Computed values

spinel zinc manganite; vdW-DF-cx; spin moment of Mn 3.07 μB
tetragonal dimanganese boride (space group I4/mcm); BLYP; spin moment of Mn 1.47 μB; spin moment of B 0.00 μB
sodium manganese trifluoride (space group Pnma); revPBE+D3; spin moment of Mn 4.17 μB
manganese(II) orthosilicate (space group Pnma); HSE06+D3 (remark: D3 may have made this false); spin moment of Mn 4.25 μB; vs measured: ordered moment 5 μB (orthorhombic, for Mn, 4.2 K)
manganese molybdenum oxide (Mn2Mo3O8) (space group P63mc); optB88-vdW; spin moment of Mn 3.90 μB; spin moment of Mo 0.01 μB; vs measured: ordered moment 4.2 μB (for Mn, 2 K, neutron powder diffraction)
MnPd intermetallic (space group Pm-3m); revPBE; spin moment of Mn 3.88 μB; vs measured: MnPd (CuAuI type, P4/mmm): ordered moment 4.4 μB (for Mn, 298 K, neutron diffraction)
β-manganese monosulfide; B3LYP; spin moment of Mn 4.27 μB; vs measured: ordered moment 5 μB (β, zinc blende, for Mn)
Na2MnGe2Se6 (space group I4/mcm); r2SCAN+rVV10; spin moment of Mn 4.29 μB
MnGeO3 (space group Pbca); DFT-LDA; spin moment of Mn 3.88 μB; vs measured: ordered moment 4.27 μB (orthopyroxene (enstatite type), for Mn, 1.1 K, second Mn sublattice, neutron diffraction)
cubic perovskite thallium manganese chloride; PBE0; spin moment of Mn 4.47 μB; vs measured: TlMnCl3 (phase not stated): ordered moment 4.7 μB (for Mn, 4.2 K, neutron diffraction)
BaMnO3 (space group P63mc), on the r2SCAN+U structure; r2SCAN with its own U and V; spin moment of Mn 2.78 μB; vs measured: BaMnO3 (P63/mmc): ordered moment 1.31 μB (for Mn, 1.7 K, neutron powder diffraction)
braunite (Mn7SiO12); DFT-LDA; spin moment of Mn 3.50 μB